{"compound": "Ir", "system": "under biaxial strain of +3% in the (001) plane", "observed": "unstrained Ir (Fm-3m): volume 14.15 Å³/atom (diffraction)", "method": "GFN1-xTB (tight binding)", "mean atomic volume [Å^3/atom]": 16}
{"compound": "tetragonal Pb2 S2 Se1 Sn1", "space_group": "I4/mmm", "system": "under biaxial strain of +1.5% in the (001) plane", "method": "GGA-PBEsol", "mean atomic volume [Å^3/atom]": 27}
{"compound": "TiCu2Al", "space_group": "Fm-3m", "system": "at 8 GPa", "observed": "TiCu2Al (Fm-3m) at ambient pressure: volume 13.66 Å³/atom (diffraction)", "method": "r²SCAN", "mean atomic volume [Å^3/atom]": 13}
{"compound": "AlBN2", "space_group": "P-4m2", "method": "PET-MAD-S 1.6 (machine-learned potential)", "mean atomic volume [Å^3/atom]": 8}